At the r²SCAN level, tetragonal EuSi$_2$ (space group I4/mmm, #139) shows a frequency of the lowest Γ-point optical mode (negative values denote imaginary frequencies) of 172.3 cm⁻¹. As measured, O2Ti (rutile, P42/mnm) has a highest zone-centre phonon of 826 cm⁻¹ (Raman). According to PET-MAD-S 1.6 (machine-learned potential), orthorhombic O$_2$Ti (space group Pna2$_1$, #33) (remark: without LO-TO splitting) has a highest Γ-point phonon frequency of 934 cm⁻¹. According to r²SCAN, cubic AgAuMgY (space group F$\bar{4}$3m, #216) has a DOS near E$_F$ (about ±0.2 eV) of 0.580 states/eV per atom, an average v$_F$ of 6.358 10⁵ m/s, a Hill-averaged shear modulus G$_H$ of 18.30 GPa, a Young's modulus (Voigt–Reuss–Hill average) of 51.12 GPa, an elastic stiffness coefficient c$_{11}$ of 108.4 GPa and an elastic stiffness coefficient c$_{12}$ of 69.95 GPa. According to HSE06, orthorhombic CsF$_7$LuY (space group Amm2, #38) has a calculated band gap E$_g$ of 8.88 eV. Experimentally, AsGa (F-43m) has a volume of 22.59 Å³/atom (diffraction). At the LDA level, wurtzite AsGa (space group P6$_3$mc, #186) shows a V/N of 22.3 A^3/atom. According to PBEsol, hexagonal AuPd$_2$Zn$_6$ (space group P$\bar{6}$2m, #189) has a V/N of 14.5 A^3/atom. According to CHGNet 0.3.0 (machine-learned potential), monoclinic AsNSr$_6$ (space group C2/m, #12) (ε_[100] = -3%, uniaxial) has a frequency of the lowest Γ-point optical mode (negative values denote imaginary frequencies) of 31.86 cm⁻¹. According to mBEEF, monoclinic Pd$_5$Sn (space group C2, #5) has a DOS near E$_F$ (about ±0.2 eV) of 0.601 states/eV per atom. According to r2SCAN+D3(BJ), Sn7GeAs8Se8 (space group P2) has a mass density of 5.119 g/cm3, an avg. NN distance r$_{NN}$ of 2.490 angstrom, a length of lattice vector a of 5.352 angstrom, a unit-cell parameter b of 11.94 angstrom, a c of 10.83 angstrom and a conventional-cell β of 90.00 deg. According to PBEsol, orthorhombic B$_4$TiZr (space group Immm, #71) has a ΔE$_f$ of -1.06 eV/atom. At the HISS level, hexagonal FeMn$_5$ (space group P$\bar{6}$2m, #189) (+2.25% shear, axes [11$\bar{2}$0] and [1$\bar{1}$00]) shows a calculated band gap E$_g$ of 0.00 eV. At the OFR2 level, orthorhombic Ta$_3$TiW$_4$ (space group Cmmm, #65) (remark: doubtful: it includes the strain energy of another functional's geometry) shows a ΔE$_f$ of -0.05 eV/atom. As measured, In2Te3 (α, F-43m) has a band gap of 1.2 eV (0 K). According to r2SCAN+rVV10, Bi2Te3-type In$_2$Te$_3$ has a calculated band gap E$_g$ of 0.00 eV. According to PET-OMAD-S (machine-learned potential), rhombohedral AlInN$_4$Sc$_2$ (space group R$\bar{3}$m, #166) has a V/N of 10.8 A^3/atom. According to SevenNet-l3i5 (machine-learned potential), cubic InOSr$_3$ (space group Pm$\bar{3}$m, #221) (+1% biaxial strain parallel to (001)) has an E$_{strain}$ of 1.155 meV/atom and a half-trace of the in-plane stress tensor (compression negative) of 0.632 GPa. At the PBE0 level, InGaAl2N4 (space group C2/m) (at 4 GPa) shows a calculated lowest direct bandgap of 4.441 eV.